DFT results

Crystal	Symmetry	Case	measured	Method	Remark	Highest-frequency Γ mode without LO–TO splitting [cm^-1]
CdAl4Sb4Se	R3m	-	-	r2SCAN meta-GGA	without LO-TO splitting	365
TiS2	R3m	-	-	GFN1-xTB (tight binding)	doubtful: it relaxed to a cell whose proportions differ from the given one's by over 8%; without LO-TO splitting	356
SnZn$_4$Te$_5$	Imm2, No. 44	-	-	DFT (PBEsol)	without LO-TO splitting	190
MgRuAgSi	F$\bar{4}$3m, No. 216	-	-	DFT (PBEsol)	without LO-TO splitting	313
IrRhZnAl	F-43m	-	-	r2SCAN meta-GGA	without LO-TO splitting	312
BaCu$_2$GeS$_4$	P3$_1$21, No. 152	-	-	r²SCAN+D3(BJ)-ATM	without LO-TO splitting	395
KLiCu$_2$Br$_4$	I222, No. 23	uniaxial strain ε = +1% along [010]	-	HISS	without LO-TO splitting	308
ZnTa$_2$O$_6$	C2/m, No. 12	with the lattice vectors of CdTa$_2$O$_6$	-	r2SCAN meta-GGA	without LO-TO splitting	845
Mg$_4$HgS$_5$	R3m, No. 160	-	-	PET-MAD-S 1.6 (machine-learned potential)	without LO-TO splitting	406
MgHg5Se2Te4	Cm	at 2 GPa	-	PET-OMat-S+D3(BJ) (machine-learned potential)	without LO-TO splitting	299
Cu$_3$SbS$_4$	P$\bar{4}$3m, No. 215	uniaxial strain ε = +2.4% along [111]	Cu3SbS4 (I-42m): highest zone-centre phonon = 340 cm⁻¹ (nanostructure, micro-Raman)	r2SCAN meta-GGA	without LO-TO splitting	300
MgWO$_4$	Cmcm, No. 63	-	MgWO4 (wolframite, P2/c): highest zone-centre phonon = 916.8 cm⁻¹ (298 K, highest Raman-active mode, Ag; infrared modes not listed, Raman spectroscopy)	r2SCAN meta-GGA	without LO-TO splitting	991
MgLa$_2$TiO$_6$	R$\bar{3}$, No. 148	-	MgLa2TiO6 (P21/c): highest zone-centre phonon = 722.2 cm⁻¹ (powder, Raman)	DFT (PBEsol)	without LO-TO splitting	719
KBrCl$_2$	R$\bar{3}$m, No. 166	with the lattice vectors of RbBrCl$_2$	-	HSE06 hybrid DFT	without LO-TO splitting	278
Ca$_2$MgO$_3$	Immm, No. 71	at a pressure of 1.5 GPa	-	r2SCAN meta-GGA	without LO-TO splitting	486
BiSbAs$_2$	R3m, No. 160	uniaxial strain ε = -0.5% along [1$\bar{1}$00]	-	r²SCAN+D3(BJ)	without LO-TO splitting	220
HfZnCuAl	F$\bar{4}$3m, No. 216	-	-	HSE06 hybrid DFT	without LO-TO splitting	242
Pb$_3$Ga$_2$O$_6$	I4/mmm, No. 139	-	-	SevenNet-0 (machine-learned potential)	without LO-TO splitting	530
Ta$_5$V	P4/mmm, No. 123	uniaxial strain ε = -1.5% along [110]	-	PET-OMat-S (machine-learned potential)	without LO-TO splitting	194
V$_7$Re	I4/mmm, No. 139	-	-	PET-OMat-S (machine-learned potential)	without LO-TO splitting	289
MnAlGe	I4mm	on the lattice of MnAlSi	-	DFT (PBEsol)	without LO-TO splitting	434
orthorhombic perovskite BaTiO$_3$	-	+4.5% shear, axes [010] and [001]	unstrained BaTiO3 (Amm2): highest zone-centre phonon = 532 cm⁻¹ (Raman scattering)	r2SCAN meta-GGA	without LO-TO splitting	563
NiPt$_3$	Pmmm, No. 47	with the lattice vectors of NiCu$_3$	-	MACE-MPA-0 (machine-learned potential)	without LO-TO splitting	329
Mo$_2$W$_2$Se$_7$S	Cm, No. 8	uniaxial strain ε = -1.5% along [001]	-	PET-MAD-S 1.6+D3(BJ) (machine-learned potential)	without LO-TO splitting	401